With PBE, we obtain for the (100) surface of HInO2 (Pmn21) (13.3 Å film) a VBM depth below vacuum of 6.44 eV.
Calculations on the (11-20) face of ScInO3 (R3c, rhombohedral) (10.8 Å thick film) with PBEsol yield a VBM depth below vacuum of 6.64 eV.
With PBE, we obtain for a nanosheet of Mo4Se7S (remark: doubtful) a VBM depth below vacuum of 5.27 eV.
In experiments on GeSe (orthorhombic (GeS-type, Pnma)), the ionisation energy is 5.47 eV (photoemission). With r2SCAN, we obtain for a nanosheet of α-GeSe (Pnma, orthorhombic) (1L) a VBM depth below vacuum of 4.61 eV.
Calculations on the (110) surface of InN (F-43m) (3.6 Å film) with LDA yield a VBM depth below vacuum of 5.83 eV.
With PBEsol, we obtain for the (11-20) face of CsLuS2 (P6_3/mmc, hexagonal) (3.9 Å thick film) a VBM depth below vacuum of 5.11 eV.
Calculations on the (100) face of InGaAs2 (Pmn2_1, orthorhombic) (4.2 Å thick film) with PBEsol yield a VBM depth below vacuum of 5.20 eV.
With r2SCAN0, we obtain for a nanosheet of Y2GeI2 (R-3m, rhombohedral) (thickness of 3 layers) a VBM depth below vacuum of 5.23 eV.
With RPBE+D3(BJ), we obtain for a sheet of BiInSe3 (R3m) (3 layers) (remark: doubtful) a VBM depth below vacuum of 4.91 eV.
With r2SCAN, we obtain for a Sb substitutional (Sb_{P}) in a sheet of P (Sb doping level: 5.56%) (remark: doubtful) a VBM depth below vacuum of 6.32 eV.
Calculations on the (110) face of ScInN2 (P4/mmm, tetragonal) (6.9 Å thick film) with HSE06 yield a VBM depth below vacuum of 4.19 eV.
Calculations on the (001) face of HfTiO4 (P2_1/c, monoclinic) (10.4 Å thick film) with PBE yield a VBM depth below vacuum of 6.54 eV.
Calculations on a nanosheet of SnPtS2Se2 (Pm, monoclinic) (1L) with PBEsol (remark: doubtful) yield a VBM depth below vacuum of 5.79 eV.
Calculations on the (010) face of baddeleyite-type NbNO (10.0 Å thick film) with PBEsol yield a VBM depth below vacuum of 3.11 eV.
Calculations on a sheet of Hf4S4TeSe3 with r2SCAN (remark: doubtful) yield a VBM depth below vacuum of 5.54 eV.
With PBE, we obtain for the (111) face of PbF2 (Fm-3m, cubic) (10.4 Å thick film) a VBM depth below vacuum of 6.72 eV.